SrV₄O₁₀ [C2/m, monoclinic] by r2SCAN+U -> V/N 16 Å³/atom
YHfF₇ [P2₁/m, monoclinic] by r²SCAN -> V/N 12 Å³/atom
BaGaGe₅ [C2, monoclinic] by GGA-PBEsol -> V/N 24 Å³/atom
NaMgAs [Pnma] by HSEsol -> V/N 21 Å³/atom; vs experiment: NaMgAs (P4/nmm): volume 23.26 Å³/atom (diffraction)
Sn [C2221] by r²SCAN -> V/N 36 Å³/atom; vs experiment: Sn (I41/amd): volume 27.06 Å³/atom (298 K, diffraction)
Pa₃O₅Cl₅ [Amm2, orthorhombic] by r2SCAN+rVV10 -> V/N 22 Å³/atom
CsAgTeO3 [P1] by r2SCANh -> V/N 23 Å³/atom
Na₃CrO₄ [I4̄2m, tetragonal] by r2SCAN+rVV10 -> V/N 14 Å³/atom
ν-DyBO₃ by GGA-PBE -> V/N 11 Å³/atom
Ga₂Te₃ [Cc, monoclinic] by HSEsol -> V/N 31 Å³/atom
Li₂CuTiO₄ [I4̄m2, tetragonal] by r²SCAN -> V/N 9 Å³/atom
Rh2O3(II)-type Cr₂O₃ by r2SCAN+U -> V/N 9 Å³/atom; vs experiment: Cr2O3 (R-3c): volume 9.62 Å³/atom (diffraction)